Calculated properties

Compound  Symmetry  Case  Method  Calculated direct gap Eg,dir [eV]  experimental value
hexagonal NaBaBi  P6̄2m  +2.25% (0001) biaxial strain  HSE06@PBE  0.738  -
PbBr4  P-43m  -  HSE06@PBE  1.478  -
β-CsCl  -  +1% uniaxial strain parallel to [111]  DFT-PBE  4.851  unstrained CsCl (Pm-3m): band gap 8.3 eV
In2GaAlN4  Cm  -  rSCAN  1.107  -
hexagonal GaN  -  -1.5% (0001) biaxial strain  GW (G0W0@PBE)  2.925  unstrained GaN (P63mc): band gap 3.39 eV (300 K)
monoclinic GeSi₇  C2/m  -1.5% (010) biaxial strain  DFT-r2SCAN  0.711  -
trigonal LaAgOSe  P3m1  -  HSE06+D3(BJ)  0.918  -
In3GaAs4  Amm2  at 6 GPa  r2SCAN+D4  0.274  In0.75Ga0.25As (alloy, F-43m) at ambient pressure: band gap 0.57 eV (12 K, band-to-band photoluminescence peak)